{"compound": "Ta", "space_group": "Im-3m", "method": "SCAN", "B_0 [GPa]": 208, "observed": "bulk modulus 196.3 GPa (bcc, polycrystal, 298 K)"}
{"compound": "C14 ScFe2", "space_group": "P63/mmc", "method": "HSE06+D3", "net magnetization [Bohr magnetons per atom]": 1.32, "observed": "net moment 0.967 μB/atom (at 4.2 K, by magnetometry)"}
{"compound": "rhombohedral Bi2MnTe4", "space_group": "R-3m, #166", "method": "rev-vdW-DF2", "shear modulus (isotropic average) [GPa]": 19.0, "polycrystalline Young's modulus E [GPa]": 47.8, "polycrystalline Poisson's ratio ν": 0.261, "elastic stiffness coefficient c11 [GPa]": 65.8, "elastic stiffness coefficient c12 [GPa]": 22.1, "elastic stiffness coefficient c13 [GPa]": 22.7}
{"compound": "B1 NaCl", "system": "at the r²SCAN equilibrium geometry", "method": "r2SCANh", "calculated E_g (direct) [eV]": 6.68, "observed": "band gap 8.97 eV"}
{"compound": "A15 Mo3Si", "space_group": "Pm-3n", "method": "BEEF-vdW", "formation energy from the elements [eV atom⁻¹]": -0.32, "observed": "formation enthalpy -116.3 kJ/mol (cubic, 298 K)"}
{"compound": "Heusler Mn2VAl", "space_group": "Fm-3m", "method": "GGA-PBE", "cell parameter a [Å]": 5.812, "observed": "a = 5.897 Å (L2_1)"}
{"compound": "UAl3", "space_group": "Pm-3m", "method": "r2SCAN+rVV10", "cell parameter a [Å]": 4.276, "observed": "a = 4.287 Å (cubic)"}
{"compound": "orthorhombic Eu3In2P4", "space_group": "Pnnm, #58", "method": "HSE06", "spin contribution to the Eu magnetic moment [Bohr magnetons]": 6.90}
{"compound": "InI", "space_group": "Cmcm", "system": "on the r2SCAN+rVV10 structure", "method": "G₀W₀@r2SCAN", "calculated E_gap [eV]": 1.92}
{"compound": "Mn2Al3Si3O11(OH)3", "space_group": "P21/m", "method": "r2SCAN+U", "cell parameter a [Å]": 8.650, "cell length b [Å]": 5.753, "lattice parameter c [Å]": 9.694, "angle β between lattice vectors a and c [°]": 109.17}
{"compound": "tetragonal Mo5Si3", "method": "PBE0", "formation energy from the elements [eV atom⁻¹]": -0.41, "observed": "formation enthalpy -285 kJ/mol (298 K)"}
{"compound": "FeB-type YNi", "space_group": "Pnma, #62", "method": "optB86b-vdW", "cell parameter a [Å]": 7.021, "cell length b [Å]": 4.154, "lattice parameter c [Å]": 5.402, "observed": "a = 7.12 Å (single crystal, single-crystal rotation and Weissenberg X-ray photographs, on the paper's own axes)"}
{"compound": "tetragonal Nd4InSbS9", "space_group": "P4_32_12, #96", "method": "revPBE", "remark": "4f levels left out", "calculated E_gap [eV]": 2.28, "observed": "Nd4InSbS9 (tetragonal): band gap 2.12 eV"}
{"compound": "rocksalt EuSe", "method": "optB88-vdW", "B_0 [GPa]": 48, "observed": "bulk modulus 52 GPa (cubic)"}
{"compound": "rock-salt MnO", "space_group": "Fm-3m", "system": "on the r2SCAN+U structure", "method": "HISS", "calculated E_g (direct) [eV]": 4.69}
{"compound": "cubic Cu3CdTi4O12", "space_group": "Im-3, #204", "method": "GGA-PBE", "remark": "in its own antiferromagnetic order", "net magnetization [Bohr magnetons per atom]": 0.00}